Computed values

According to HSE06@PBE, the (111) surface of Cs2TeCl6 (space group Fm-3m) (5.8 Å film) has a calculated smallest direct gap of 3.692 eV. According to HSE06@PBE, a (11-20) slab of Al2CS (space group P3m1) (8.6 Å slab) has a calculated smallest direct gap of 2.220 eV. Experimentally, LiCl (Fm-3m) has a band gap of 9.4 eV (NaCl structure). According to HSE06@PBE, rock-salt LiCl has a calculated smallest direct gap of 7.834 eV. According to DFT-HSE06, a sheet of In2TeSe (space group P63mc) (3 layers) has a calculated smallest direct gap of 1.252 eV. Experimentally, WS2 (P63/mmc) has a smallest direct gap of 1.97 eV (roughly, as the A exciton's energy, at an unstated temperature, by spectroscopic ellipsometry, on exfoliated multilayer flakes). At the HSE06@PBE level, a 2D slab of WS2 (space group P63/mmc) (1L nanosheet) shows a calculated smallest direct gap of 2.446 eV. At the DFT-PBE level, a (100) slab of La4N2S3 (space group Pnnm) (13.6 Å slab) shows a calculated smallest direct gap of 0.865 eV. In the lab, bulk Mg3P2 (Ia-3) shows a band gap of 1.6 eV (approximate value). At the HSE06@PBE level, a (111) slab of Mg3P2 (space group Pn-3m) (6.9 Å slab) shows a calculated smallest direct gap of 2.110 eV. Measurements on MgZnO2 (alloy, P63mc) find a band gap of 4.5 eV (film). At the DFT-HSE06 level, the (110) surface of MgZnO2 (space group P4/mmm) (8.6 Å film) shows a calculated smallest direct gap of 4.046 eV. When bulk CdF2 (Fm-3m) is measured, the smallest direct gap is 8.7 eV. According to PBE0@PBE, a (111) slab of fluorite CdF2 (space group Fm-3m) (19.0 Å slab) has a calculated smallest direct gap of 6.092 eV. As measured, GaSe (P63mc) has a band gap of 2.3 eV (film, 3 layers, 77 K, scanning tunnelling spectroscopy). According to GLLB-SC, a 2D slab of δ-GaSe (space group P63mc) (layer count 3) has a calculated smallest direct gap of 2.322 eV. In experiments on bulk Y2O3 (Ia-3), the band gap is 5.6 eV (approximate). At the HSE06@PBE level, a (0001) slab of Y2O3 (space group R-3c) (15.2 Å slab) shows a calculated smallest direct gap of 3.856 eV. In the lab, bulk KF (NaCl structure, Fm-3m) shows a band gap of 11.0 eV (approximate value). According to PBE+D3(BJ), a (110) slab of KF (space group Fm-3m) (3.8 Å slab) has a calculated smallest direct gap of 4.814 eV. According to r²SCAN+D3(BJ), MoTeSe (space group C2/m) has a calculated smallest direct gap of 1.227 eV. At the DFT-PBE level, W2SSe3 (space group P2/m) shows a calculated smallest direct gap of 1.164 eV. According to PBE+D3(BJ), the (11-20) surface of CaFCl (space group P63/mmc) (7.9 Å film) has a calculated smallest direct gap of 5.616 eV. At the HSE06@PBE level, a (11-20) slab of Sn2PbSeTe2 (space group P3m1) (6.6 Å slab) shows a calculated smallest direct gap of 0.893 eV. According to PBE+D3(BJ), In3Ga3Se5Te (space group Cm) has a calculated smallest direct gap of 0.433 eV. In the lab, bulk TiO2 (rutile, P42/mnm) shows a smallest direct gap of 3.2 eV. According to DFT (LDA), a (100) slab of rutile (TiO2) (6.9 Å slab) has a calculated smallest direct gap of 2.151 eV. Experimentally, Si3N4 (cubic spinel, Fd-3m) has a band gap of 4.8 eV (powder, soft X-ray absorption and emission spectroscopy). At the GLLB-SC level, beta-Si3N4 (space group P63/m) shows a calculated smallest direct gap of 7.254 eV. As measured, bulk CuInS2 (chalcopyrite, I-42d) has a band gap of 1.53 eV (single crystal, 300 K, spectroscopic ellipsometry). According to DFT-PBEsol, the (110) surface of chalcopyrite CuInS2 (space group I-42d) (3.9 Å film) has a calculated smallest direct gap of 1.401 eV. According to HSE06@PBE, a (10-10) film of ZnTe (about 7 Å thick, with S for the outermost Te) has a calculated smallest direct gap of 2.750 eV. According to PBE+D2, SiSn (space group F-43m) has a calculated smallest direct gap of 0.366 eV. At the rev-vdW-DF2 level, a 2D slab of ZrSSe (space group P3m1) (1L nanosheet) shows a calculated smallest direct gap of 1.223 eV. Measurements on bulk LiAsSe2 (Cc) find a band gap of 1.11 eV (powder). According to DFT (LDA), a (110) slab of LiAsSe2 (space group C2/m) (16.2 Å slab) has a calculated smallest direct gap of 0.261 eV. According to GLLB-SC, the (11-20) surface of MgCdTe2 (space group P3m1) (9.2 Å film) has a calculated smallest direct gap of 3.503 eV. According to HSE06@PBE, a (0001) slab of CaMg2Sb2 (space group P-3m1) (22.7 Å slab) has a calculated smallest direct gap of 2.257 eV. When bulk GaAs (zincblende, F-43m) is measured, the band gap is 1.43 eV. At the DFT (LDA) level, a (11-20) slab of 2H-GaAs (8.0 Å slab) shows a calculated smallest direct gap of 1.419 eV. According to HSE06@PBE, Be2CdZnTe3Se (space group Cm) has a calculated smallest direct gap of 2.438 eV. At the HSE06@PBE level, a (010) slab of In2AlP3 (space group Imm2) (18.2 Å slab) shows a calculated smallest direct gap of 2.231 eV. Experimentally, bulk PbSe (rocksalt, Fm-3m) has a smallest direct gap of 0.29 eV (300 K). At the DFT-PBEsol level, a (001) slab of rock-salt PbSe (space group Fm-3m) (18.6 Å slab) shows a calculated smallest direct gap of 0.815 eV. Experimentally, bulk WMoS4 (alloy, P63/mmc) has a smallest direct gap of 1.85 eV (photoluminescence). According to PBE+D3(BJ), a sheet of WMoS4 (space group Pm) (2 layers) has a calculated smallest direct gap of 1.670 eV. At the DFT-HSE06 level, ScAlN2 (space group P4/mmm) shows a calculated smallest direct gap of 1.868 eV.